Computed values

Task: estimate the OFR2 result for TaMoSi2C4 [P3m1] (P3m1 order with 30% unlike pairs) (remark: doubtful: it includes the strain energy of another functional's geometry).
Answer: energy difference ΔE with respect to the P3m1 arrangement having 20% dissimilar-atom pairs 59.48 meV atom⁻¹

Q: What does GFN1-xTB (tight binding) give for ordered Si0.5Ge0.25Sn0.25 [P2/m] (+1% biaxial strain in the (010) plane)?
A: The volume per atom is 24.9 Å³ per atom.

Q: What does r²SCAN give for Pb2AgLaMg [I-4m2]?
A: The mass per unit volume is 8.383 g cm⁻³, the nearest-neighbor distance averaged over all atoms is 3.024 Å, the a-axis length is 4.538 Å, the lattice parameter c is 13.19 Å and the average distance from the Pb site to its 5 nearest neighbors is 2.915 Å.

Q: What does r²SCAN give for L12 Rh3V (-1.6% biaxial strain in the (001) plane)?
A: The volume per atom is 13.2 Å³ per atom.
In the lab, unstrained Rh3V (Pm-3m) shows a volume of 13.66 Å³/atom (diffraction).

Q: What does PBEsol+SOC give for FeSi-type AlPt (-2.4% uniaxial strain along [001], other dimensions held)?
A: The density of electronic states g(E) within roughly 0.2 eV on either side of the Fermi level is 0.189 states/eV per atom, the total energy per atom referenced to zero strain is 8.781 meV atom⁻¹ and the stress along the uniaxial loading direction (positive for tension) is -8.440 GPa.

Q: What does r²SCANh give for C16H22S8 [P-1]?
A: The calculated E_g^dir is 1.663 eV.

Q: What does PET-OMat-S (machine-learned potential) give for ZnTi2N [Cmcm]?
A: The volume per atom is 12.8 Å³ per atom.

Q: What does PBEsol give for Sn3Pd2RuMg3 [P-62m]?
A: The lowest zone-center optical phonon frequency (negative if imaginary) is 85.94 cm^-1.

Task: estimate the PBEsol result for lanthanum diselenide [P4/nmm].
Answer: density of electronic states g(E) within roughly 0.2 eV on either side of the Fermi level 0.178 states/eV per atom

Task: estimate the PET-OMAD-S (machine-learned potential) result for InGa5BAs7 [R3m].
Answer: modulus of rigidity (Hill average) 35.73 GPa, Hill-averaged Young's modulus 91.06 GPa, second-order elastic constant C11 116.4 GPa, second-order elastic constant C12 43.81 GPa, second-order elastic constant C13 35.41 GPa and second-order elastic constant C33 144.7 GPa

Task: estimate the optPBE-vdW result for CsK2Cr3Te6 [C2/m] (spins alternating (001) planes).
Answer: maximum local spin moment 3.117 μB

Q: What does SOGGA11-X give for Tl4CdHgSi2Te8 [P-42m] (remark: doubtful)?
A: The k at 589 nm is 0.000.

Q: What does HSE06+BSE give for β-magnesium pyrophosphate?
A: The median optical transition energy E_med is 12.00 eV.

Task: estimate the PBEsol result for Ga2Al5P4Bi3 [R3m].
Answer: ΔH_f -0.15 eV atom⁻¹

Q: What does SCAN give for hexagonal tantalum diboride?
A: The density of electronic states g(E) within roughly 0.2 eV on either side of the Fermi level is 0.317 states/eV per atom and the ⟨v_F⟩ is 9.306 10⁵ m/s.

Task: estimate the HSE06+D3 result for rhombohedral sulfur (+2.25% biaxial strain in the (0001) plane).
Answer: calculated E_g^dir 3.470 eV, hole effective mass (harmonic mean over directions) 2.813 mₑ, total energy per atom referenced to zero strain 0.960 meV atom⁻¹ and average in-plane normal stress (+ tensile, − compressive) 0.321 GPa

Q: What does r²SCAN give for CeAg2N2 [P-3m1] (-1.2% biaxial strain in the (0001) plane)?
A: The volume per atom is 15.0 Å³ per atom.

Q: What does r²SCAN+rVV10 give for CoAsO4 [P2/m]?
A: The K_0 is 91 GPa.

Q: What does MS-PBEl give for ordered Mg0.5Zn0.5SnAs2 [Fmm2] (remark: doubtful: it includes the strain energy of another functional's geometry)?
A: The energy relative to the ordered I-4 structure is 8.716 meV atom⁻¹.

Task: estimate the r²SCAN+D3(BJ) result for C3H6NSb [C2/c] (at 1 GPa).
Answer: a-axis length 10.60 Å, cell length b 6.034 Å, lattice parameter c 15.73 Å, mass per unit volume 2.497 g cm⁻³, nearest-neighbor distance averaged over all atoms 1.195 Å and minimum first-shell distance around H 1.085 Å
As measured, C3H6NSb (C2/c) has a = 11.313, b = 6.175, c = 16.701 Å (single crystal, 173 K, single-crystal X-ray diffraction, on the paper's own axes).

Q: What does HSE06+D3 give for C2H10N2OSe3W [P21/c] (on the lattice of C2H10N2OS3W)?
A: The nearest-neighbor distance averaged over all atoms is 1.326 Å and the mean radius of the first coordination shell around the selenium site is 2.385 Å.

Task: estimate the HSE06 result for AgScBaSe3 [P21/m] (-1.6% biaxial strain in the (001) plane).
Answer: calculated band gap 1.45 eV

Q: What does PBEsol give for ordered Cd0.5Zn0.5PbO2 [Imm2] (at 2.5 GPa)?
A: The volume per atom is 16.6 Å³ per atom.

Q: What does PBEsol give for YIr2In [P63/mmc] (+3% uniaxial strain along [1-100]) (remark: doubtful: the average over energy may be far from the value at the Fermi level itself, and can even change the other way)?
A: The density of electronic states g(E) within roughly 0.2 eV on either side of the Fermi level is 1.159 states/eV per atom.